First-principles data

When CHf2N (#166) (uniaxial [100] strain of +0.5%) is calculated with CHGNet 0.3.0 (machine-learned potential), the mean atomic volume is 12 Å3/atom.
When Ba3NiOP2 (#123) is calculated with DFT (PBE), the formation energy is -1.1 eV atom⁻¹.
When PtS4Sn (#12) ((001) biaxial strain, ε = +3%) is calculated with optB88-vdW, the electron effective mass is 0.46 mₑ.
When LaO8Sb3 (#8) is calculated with HSE06@PBE, the calculated minimum direct energy gap is 3.564 eV.
When Ge2PbSi (#156) is calculated with PET-OMat-S (machine-learned potential), the mean atomic volume is 27 Å3/atom.
When ordered Sn0.5Si0.5O2 (#216) is calculated with PBEsol+U (remark: doubtful), the direction-averaged hole mass m_h (harmonic mean) is 2.493 mₑ.
When Na4LiBr5 (I4/mmm) (-1% uniaxial strain along [001]) is calculated with DFT (PBE), the calculated minimum direct energy gap is 4.070 eV.
We ran WC on fluorite-type AuGa2 and found that its formation energy is -0.2 eV atom⁻¹.
We ran MACE-MPA-0 (machine-learned potential) on SrPbZrNbO6 (I-4) (remark: without LO-TO splitting) and found that its ω_max(Γ) is 635 cm⁻¹.
We ran SevenNet-0 (machine-learned potential) on a two-dimensional (2D) nanosheet of InS and found that its lowest Γ-point phonon frequency excluding acoustic modes (imaginary reported as negative) is 33.21 cm⁻¹.
When Ga8SnGeO16 (P-1) is calculated with DFT (r2SCAN), the length of lattice vector a is 6.116 Å, the unit-cell edge length b is 6.294 Å, the lattice constant c is 8.044 Å, the density is 5.685 g/cc, the average nearest-neighbor distance ⟨d_NN⟩ is 1.872 Å and the distance from tin to the closest atom in its first coordination shell is 1.992 Å.
We ran PET-OMat-S (machine-learned potential) on NaCl-type LaSb ((001) biaxial strain, ε = +0.5%) and found that its mean atomic volume is 35 Å3/atom. When unstrained LaSb (Fm-3m) is measured, the volume is 34.17 Å³/atom (diffraction).